How well do first-principles methods describe ellisite (Tl3AsS3) (R3m)?

Density
- calculated, r2SCANh: 6.68 g/cm³
- calculated, r2SCAN+rVV10: 6.91 g/cm³
- calculated, DFT-PBE: 6.363 g/cm³
- calculated, DFT-r2SCAN: 6.733 g/cm³
- calculated, rev-vdW-DF2: 6.9 g/cm³
- expt.: 7.1 g/cm³ (ellisite, synthetic)

Lattice constant a
- calculated, DFT-PBE: 9.859 Å
- calculated, DFT-r2SCAN: 9.705 Å
- expt.: 9.571 Å (single crystal, single-crystal diffraction)
- expt.: 9.57 Å (ellisite, synthetic)

Volume
- calculated, DFT-PBEsol: 25.64 Å³/atom
- calculated, DFT (LDA): 24.17 Å³/atom
- calculated, PET-MAD-S 1.6 (machine-learned potential): 27.81 Å³/atom
- calculated, DFT-r2SCAN: 27.63 Å³/atom
- calculated, DFT-PBE: 29.22 Å³/atom
- calculated, r2SCAN+rVV10: 26.93 Å³/atom
- calculated, WC: 25.47 Å³/atom
- calculated, PET-OMAD-S (machine-learned potential): 25.54 Å³/atom
- calculated, MS0: 28.32 Å³/atom
- calculated, PET-OMat-S (machine-learned potential): 29.23 Å³/atom
- calculated, r2SCANh: 27.84 Å³/atom
- calculated, rev-vdW-DF2: 26.94 Å³/atom
- calculated, SevenNet-l3i5 (machine-learned potential): 29.18 Å³/atom
- calculated, TPSS: 27.17 Å³/atom
- expt.: 26.41 Å³/atom (diffraction)

Lattice constant c
- calculated, DFT-r2SCAN: 7.113 Å
- calculated, DFT-PBE: 7.253 Å
- expt.: 6.989 Å (ellisite, hexagonal axes, X-ray diffraction)
- expt.: 6.991 Å (diffraction)
- expt.: 6.99 Å (ellisite, synthetic)

Melting point
- calculated, DFT-r2SCAN: 678.2 K
- calculated, DFT-PBEsol: 620 K
- expt.: 295 °C, or 568 K (incongruent, decomposes on fusion, freezing-point curves)

Highest zone-center phonon (calculated without LO-TO splitting)
- calculated, DFT-r2SCAN: 354.3 cm⁻¹
- calculated, DFT-PBEsol: 341.5 cm⁻¹
- expt.: 357 cm⁻¹ (powder, 77 K, infrared absorption)